iron distannide (FeSn₂) (P6₂22)
functional: r2SCAN
atomic volume: 20 Å3/atom
experiment: FeSn2 (I4/mcm): volume 18.97 Å³/atom (diffraction)

AgPS (Pnma)
functional: r2SCAN+rVV10
atomic volume: 20 Å3/atom

Tl₂SeCl₄ (P4/mmm)
functional: HSEsol
atomic volume: 31 Å3/atom

TmAsSe (P4/nmm)
functional: r2SCAN+rVV10
atomic volume: 21 Å3/atom

ferroelectric LiTaO3 (R3c)
functional: r2SCANh
atomic volume: 10 Å3/atom
experiment: volume 10.57 Å³/atom (293 K, diffraction)

Bi3InS6 (R3m)
functional: r2SCAN+rVV10
atomic volume: 25 Å3/atom

Mn₃Fe (Pmmm)
functional: r2SCAN+rVV10
atomic volume: 13 Å3/atom

PrNHCl (Pnma)
functional: rev-vdW-DF2
atomic volume: 16 Å3/atom

Ag₂NiO₂ (C2/m)
functional: r2SCAN
atomic volume: 12 Å3/atom
experiment: volume 11.82 Å³/atom (diffraction)

Mg₃ZnGa₃ (C2/m)
functional: r2SCAN
atomic volume: 19 Å3/atom

germanium(IV) oxide (GeO₂) (Fdd2)
functional: r2SCAN
atomic volume: 15 Å3/atom
experiment: GeO2 (P42/mnm): volume 9.23 Å³/atom (diffraction)

Ir₃Si (I4/mcm)
functional: r2SCAN
atomic volume: 14 Å3/atom